First-principles data

SevenNet-l3i5 (machine-learned potential) run on Pb2TiSnO6 in Pmm2 finished: lowest optical phonon frequency at Γ (imaginary shown as negative) = -65.40 cm⁻¹
PBE+D3 run on BiInO3 in Pnma, +2% biaxial strain in the (001) plane finished: volume = 14.6 A^3/atom [expt.: unstrained BiInO3 (Pnma): volume = 13.99 Å³/atom (diffraction)]
PET-OMAD-S+D3(BJ) (machine-learned potential) run on Zn5S2Se2Te in I-4m2 finished: volume = 21.4 A^3/atom
PBEsol run on InAlP2 in P3m1, 33% unlike-species pairs, P3m1 ordering finished: volume = 22.8 A^3/atom
HSE06@PBE run on Al4P3As in Cm finished: calculated direct band gap = 2.428 eV
LDA run on CSi2O6 in C222 finished: volume = 11.5 A^3/atom
rev-vdW-DF2 run on La2GeBr2 in R-3m finished: elastic stiffness constant C33 = 27.29 GPa, elastic stiffness constant C44 = 9.51 GPa, ν (Hill average) = 0.263
HSE06@PBE run on K4ZnP2 in R-3m, +1.5% shear strain between [0001] and [1-100] finished: calculated VBM–CBM gap = 1.62 eV
PBEsol run on LuInGa2O6 in Cm finished: reciprocal of the direction-averaged inverse hole effective mass = 2.019 m0
HSE06@PBE run on CsTlCl3 in Fm-3m, +2% uniaxial strain along [111] finished: calculated VBM–CBM gap = 1.63 eV [expt.: unstrained CsTlCl3 (perovskite): optical gap = 2.5 eV (approximate value)]
PBE run on zinc-blende GaN in F-43m, +2.4% uniaxial strain along [001], other dimensions held finished: strain energy per atom = 5.115 meV atom⁻¹, σ_uniaxial (tensile > 0) = 5.921 GPa
PBE run on NbRuCo3Cu3 in P-4m2 finished: total magnetic moment per atom = 0.47 μ_B/atom
PET-OMat-S (machine-learned potential) run on BaAl2Te4 in I422 (remark: without LO-TO splitting) finished: highest optical phonon frequency at Γ = 341 cm⁻¹
PET-OMat-S (machine-learned potential) run on Fe4CoPt3 in I4/mmm, (001) biaxial strain, ε = +2.4% finished: volume = 13.6 A^3/atom
LDA run on Co in Fm-3m finished: unit-cell parameter a = 3.437 Å, density = 9.644 g/cm^3, mean nearest-neighbor separation = 2.430 Å [expt.: a = 3.55 Å (fcc (β), 293 K), density = 8.8 g/cm³ (fcc, 298 K)]
PET-OMat-S (machine-learned potential) run on Cu5FeSe6 in P3m1, (0001) biaxial strain, ε = +3% finished: strain energy per atom = 11.40 meV atom⁻¹, mean biaxial stress (tension positive) = 2.980 GPa
PBE run on RuIrCuAl in P4mm finished: DOS near E_F (about ±0.2 eV) = 0.902 states/eV per atom, mean Fermi speed = 2.651 10⁵ m/s
PBEsol run on NiAs-type AlAs in P63/mmc finished: density = 4.679 g/cm^3, mean nearest-neighbor separation = 2.625 Å, unit-cell parameter a = 3.739 Å, lattice parameter c = 5.975 Å, minimum Al–neighbor distance d_min = 2.625 Å [expt.: AlAs (phase not stated): density = 3760 kg/m³ (4 K)]
PBEsol run on GaB2N3 in Imm2, -1.6% biaxial strain in the (001) plane finished: lowest optical phonon frequency at Γ (imaginary shown as negative) = 274.6 cm⁻¹, relative permittivity ε_r (electronic contribution, averaged over directions) = 5.219, mean long-wavelength refractive index = 2.284
PBE+D3(BJ) run on HfSnS4 in P2/m finished: ΔE_f = -1.05 eV atom⁻¹
LAK run on ZrSi2O6 in C222 (remark: doubtful) finished: reciprocal of the direction-averaged inverse hole effective mass = 1.954 m0
MACE-MPA-0 (machine-learned potential) run on CuNiS2 in P-6m2 (remark: without LO-TO splitting) finished: highest optical phonon frequency at Γ = 338 cm⁻¹
PBEsol run on SnSi4C5 in I-4m2, at 5 GPa (remark: doubtful) finished: static relative permittivity = 11.1
GW (G0W0@PBE) run on HfSiO4 in F-43m finished: calculated VBM–CBM gap = 6.92 eV [expt.: HfSiO4 (amorphous): band gap = 6.0 eV]